According to r2SCAN, from the Fermi surface, orthorhombic Co1 Si2 Y1 in Cmcm, #63 has an average plasma frequency of 4.65 eV.
According to DFT (r2SCAN), trigonal Hf2 N4 Ti3 in P-3m1, #164 has a net spin moment of 0.00 Bohr magnetons per atom.
At the hybrid DFT (HSE06) level, trigonal Cr2 O6 U1 in P-31m, #162 (remark: with a line 84% as strong at 474 cm⁻¹) shows a position of the strongest IR peak (HSE06) of 454 cm-1.
According to HSE06 with independent particles, CuInGeSe4 in I-4 has an electronic contribution to the relative permittivity from HSE06 bands at the independent-particle level of 7.27 and an α_HSE06(248 nm) of 64.96 per μm.
According to hybrid DFT (HSE06), triclinic Cd2 O7 P2 in P-1, #2 has a net spin moment of 0.00 Bohr magnetons per atom.
At the DFT (r2SCAN) level, Mg2Ru3O8 in C2/m (remark: the magnetic order is undecided) shows a net spin moment of 0.46 Bohr magnetons per atom.
According to Boltzmann equation in PET-MAD, on a structure that the potential relaxed and DFT didn't, rhombohedral Al10 O16 Zn1 in R3m, #160 (temperature: 300) has a mean lattice thermal conductivity κ_L at 300 K (BTE, machine learning potential) of 18.87 W/(m K), a κ_ph at 300 K along the most thermally conductive direction, from the BTE using a machine learning potential (MLP) of 20.65 W/(m K), a min. principal κ_L (300 K, BTE, MLIP) of 15.31 W/(m K), a ratio of maximum to minimum directional lattice thermal conductivity at 300 K from the Boltzmann transport equation with a machine learning interatomic potential of 1.35, a direction-averaged LTC in the isotopically pure limit at 300 K (MLP-based phonon BTE) of 19.34 W/(m K) and a MLIP-predicted mean relative line width of the phonon modes at 300 K from the Peierls-Boltzmann equation of 0.83 %.
According to the Bethe-Salpeter equation for an X-ray absorption spectrum (on r2SCAN's bands), orthorhombic N2 O3 Ti3 in Cmcm, #63 has a BSE absorption cross-section at the first N K-edge peak of 2.52 Mb.
According to DFT (r2SCAN), the (21-30) surface of hexagonal Bi1 Pd1 in P6₃/mmc, #194 has a specific surface energy of 0.76 J m-2.
At the DFT-PBEsol level, tetragonal Ni4 P2 Y1 in P4₂/mnm, #136 shows a shear modulus of 91 GPa and a modulus of elasticity in tension of 235 GPa.
In the lab, V4 Zn5 (I4/mmm) shows a volume of 14.22 Å³/atom (diffraction). At the DFT (r2SCAN) level, tetragonal V4 Zn5 in I4/mmm, #139 shows a V/N of 13.7 Å³/atom.
According to DFT (r2SCAN), Ca3(BO3)P in P63/mmc (temperature: 600, carriers: electrons, doping: 19) has an n-type power factor anisotropy at 600 K (AMSET, best-axis peak over worst-axis value at the same doping) of 3.7, a maximum figure of merit zT under electron doping at 600 K using an assumed lattice thermal conductivity of 0.28, a deformation potential Ξ of the conduction band of 2.7 eV, an AMSET input high-frequency relative permittivity of 4.6, a static dielectric constant used in AMSET of 13.3 and an effective polar optical phonon energy of 47 meV.
At the hybrid DFT (HSE06) level, KLiZnO2 in C2/m shows a computed minimum direct band gap of 3.96 eV.
At the DFT (r2SCAN) level, monoclinic Lu5 Sb1 Te5 in C2/m, #12 shows a V/N of 29.8 Å³/atom.
According to DFT (r2SCAN), orthorhombic Au1 Nd3 O1 in Cmcm, #63 has a theoretical density of 9.04 g/cm^3, an E_hull (compound itself excluded from the hull) of 32 meV atom⁻¹ and a Fermi-level density of states of 0.81 per eV per atom.
According to HSE06, on the structure from r2SCAN, of the electrons alone, at long wavelengths, tetragonal Ba3 F12 Sc2 in P4/mbm, #127 has a birefringence Δn calculated with HSE06 of 0.002 and a refractive index from the HSE06 hybrid functional of 1.540.